1. antifluorite disodium selenide(110), slab thickness = 4.8 Å: DFT-PBEsol calculated band gap 2.16 eV
2. gallium monosulfide (R-3m), two-dimensional crystal, layer count 2: PBE+D4 calculated band gap 2.06 eV [expt.: GaS (3-layer polytype, R-3m): band gap = 2.55 eV (film, room-temperature photoluminescence)]
3. Sn4SSe2Te (Pm), sheet, 1 layer: DFT (LDA) calculated band gap 0.58 eV
4. BiSbSeTe2(010) (Cm), slab thickness = 4.2 Å: HSE06@PBE calculated band gap 1.79 eV
5. barium indium tantalate (P4/mmm): DFT-PBEsol calculated band gap 0.71 eV
6. Al2LiRh(110) (Fm-3m), slab thickness = 12.7 Å: DFT-PBE calculated band gap 0.00 eV
7. PAsO4 (Pnma), sheet, 1 layer: GLLB-SC calculated band gap 7.96 eV
8. AsCd (Pbca): DFT-HSE06 calculated band gap 0.71 eV
9. Cs4SnTe4 (P-43m): DFT-HSE06 calculated band gap 2.09 eV
10. lithium calcium germanate(100) (I-42m), slab thickness = 10.3 Å: HSE06@PBE calculated band gap 5.34 eV
11. zinc aluminum sulfide (R3m), two-dimensional crystal, layer count 2: revPBE+D3(BJ) calculated band gap 0.00 eV [expt.: bulk ZnAl2S4 (Fd-3m): band gap = 3.5 eV (single crystal, 300 K, optical absorption edge)]
12. elemental potassium(001) (Im-3m), slab thickness = 5.2 Å: DFT-PBEsol calculated band gap 0.00 eV [expt.: bulk K (bcc, Im-3m): band gap = 0 eV (a metal, no gap)]